Compound	Space group	System	Method	Result	experiment
LiMgSeH	R-3m	-	GGA-PBEsol	ΔHf -0.73 eV/atom	-
t-HfO2	-	-	r2SCAN+rVV10	atomic volume 10.8 Å3/atom	HfO2 (P21/c): volume = 11.53 Å³/atom (diffraction)
tetragonal Al4CN2Se	I-42m	-	B3LYP	atomic volume 13.3 Å3/atom	-
chalcopyrite CdSnAs2	I-42d	+3% biaxial strain in the (001) plane	sX-LDA	atomic volume 28.0 Å3/atom	-
orthorhombic CaInNO	Pca2_1	-	GGA-PBEsol	computed VBM–CBM gap 1.03 eV	-
triclinic Ir2RhSe8	P-1	-	SCAN	electronic DOS in a window of about ±0.4 eV centered on the Fermi energy 0.348 states/eV per atom	-
trigonal SnZrVS6	P3m1	-	HSE	maximum site-projected spin moment 1.191 μ_B	-
rhombohedral BaOsF6	R-3	-	HSE	effective mass of electrons 6.11 m0	-